1. Ba2Mg2Sb3 in C2/m, monoclinic, ε_[001] = +1%, uniaxial: DFT (r2SCAN) hole effective mass (harmonic mean over directions) 0.451 m_e, E_strained − E_unstrained 0.636 meV/atom, axial stress under uniaxial loading (tensile positive) 0.624 GPa
2. 4H-silicon carbide, initialized in the P63mc phase: OFR2 volume 10.4 Å^3/atom [experiment: SiC (R3m): volume 10.35 Å³/atom (diffraction)]
3. Sr4MgZn3 in I4/mmm: r2SCAN-L (remark: doubtful: it includes the strain energy of another functional's geometry) relative energy vs. P4/mmm ordering -7.270 meV/atom
4. Li3MgMo2Pd18 in I4mm, tetragonal: r2SCAN+rVV10 (remark: doubtful: it includes the strain energy of another functional's geometry) formation energy -0.21 eV atom⁻¹
5. LuFeNSe in P4/mmm, tetragonal: PBEsol+SOC (remark: not the ground state) net magnetic moment μ 0.81 μB per atom
6. AuPAs in P2_13, cubic: DFT (r2SCAN) Hill-averaged Poisson ratio 0.348, polycrystalline longitudinal elastic wave velocity v_l 4.263 km s⁻¹, transverse wave speed c_T in a polycrystalline solid 2.058 km s⁻¹, Debye characteristic temperature from elastic data 257.9 K
7. BaLiSi in P6_3/mmc, hexagonal: DFT (PBEsol) formation energy -0.18 eV atom⁻¹
8. NiCo4Ge2 in R-3m, -1.5% biaxial strain in the (0001) plane: DFT (r2SCAN) DOS within ~0.2 eV of E_F 0.491 states/eV per atom, spin polarization around the Fermi energy -6.00 %, largest atomic spin magnetic moment 1.215 μB
9. Nb3MoN2 in P3m1, trigonal: hybrid DFT (HSE06) formation energy -0.69 eV atom⁻¹
10. ordered Ga0.5Al0.5P0.625As0.375 in Pmm2, orthorhombic, at 2 GPa: DFT (PBEsol) median of the optical transition energies 4.360 eV
11. CaZrN2 in Imma, orthorhombic: N12 (remark: doubtful: it includes the strain energy of another functional's geometry) formation energy -1.24 eV atom⁻¹
12. Ac2SeH4 in R-3m, rhombohedral: hybrid DFT (HSE06) mass density 7.417 g/cm^3, average distance from each atom to its closest neighbor 2.573 Å, length of lattice vector a 4.217 Å, cell length c 23.43 Å, mean bond length between the Se site and its 14 nearest neighbours 3.273 Å
13. TiPdSi in P63mc: optB88-vdW formation energy -0.68 eV atom⁻¹
14. TaZrTi2O8 in P422, tetragonal: PBEsol+DMFT theoretical energy gap 0.00 eV
15. Zr2MoGe2 in P4/mbm, on the lattice of Ti2MoGe2: PET-OMAD-S (machine-learned potential) incompressibility 275 GPa
16. C20H17ClN2O4 in P1, at 2 GPa: r2SCAN+D3(BJ) theoretical minimum direct band gap 3.327 eV
17. CuHg2AlSe4 in Cm, monoclinic, ε_[001] = +1%, uniaxial: PET-MAD-S 1.6 (machine-learned potential) volume 25.5 Å^3/atom
18. Pt5Cu2Ni in R-3m, rhombohedral: DFT (PBEsol) net magnetic moment μ 0.11 μB per atom
19. Ti2Cu3Ni in Cmmm, orthorhombic: DFT (r2SCAN) Debye characteristic temperature from elastic data 324.3 K
20. Na6AsPS8 in Pm, monoclinic: PET-OMAD-S (machine-learned potential) volume 26.3 Å^3/atom
21. ZnS (zinc sulfide) in P3m1, trigonal, at 6 GPa: r2SCAN0 theoretical minimum direct band gap 4.649 eV [experiment: ZnS (F-43m) at ambient pressure: band gap 3.7 eV (295 K, optical transmission)]
22. ordered NbS0.25Se1.5Te0.25 in Cm, monoclinic: HSE06+D3(BJ) theoretical energy gap 0.00 eV
23. Ni5Cu7 in Cmmm, orthorhombic: hybrid DFT (HSE06) DOS within ~0.4 eV of E_F 0.309 states/eV per atom, spin polarization around the Fermi energy -20.46 %, largest atomic spin magnetic moment 0.852 μB
24. ordered Cd0.2Hg0.8Se0.2Te0.8 in Imm2, orthorhombic, -3% biaxial strain parallel to (001), zero out-of-plane strain: r2SCANh theoretical minimum direct band gap 0.263 eV, E_strained − E_unstrained 19.15 meV/atom, direction-averaged in-plane stress σ_ip (positive for tension) -3.242 GPa
25. MgTe (magnesium telluride) in P4_2/mnm, tetragonal, under uniaxial strain of +1% in the [100] direction, other dimensions fixed: RS-DDH (remark: doubtful: the k-points may have missed a band edge, or a crossing of bands) theoretical energy gap 3.54 eV [experiment: unstrained MgTe (phase not stated): band gap 3.6 eV]
26. ZnSnO3 (zinc metastannate) in R-3c, rhombohedral: rigid-ion Morse (force field) volume 11.4 Å^3/atom
27. Ta2O5 (tantalum pentoxide) in Pbam, orthorhombic, ε_[100] = +1%, uniaxial: HSE06@PBE theoretical energy gap 4.85 eV [experiment: unstrained Ta2O5 (phase not stated): band gap 4.0 eV]
28. HfZr7C4P in R3m, rhombohedral: MACE-MPA-0 (machine-learned potential) incompressibility 113 GPa
29. In in Pa-3: DFT-LDA volume 25.1 Å^3/atom [experiment: In (I4/mmm): volume 25.49 Å³/atom (diffraction)]
30. Mn2CoPt2Cu3 in Amm2, orthorhombic: DFT (PBEsol) DOS within ~0.2 eV of E_F 0.654 states/eV per atom, spin polarization around the Fermi energy 9.65 %, largest atomic spin magnetic moment 3.416 μB
31. Cs2O (cesium oxide) in Pnma, orthorhombic: DFT (PBEsol) ΔE relative to R-3m 67.99 meV/atom
32. HfRhGe in Pnma, orthorhombic: hybrid DFT (HSE06) formation energy -1.06 eV atom⁻¹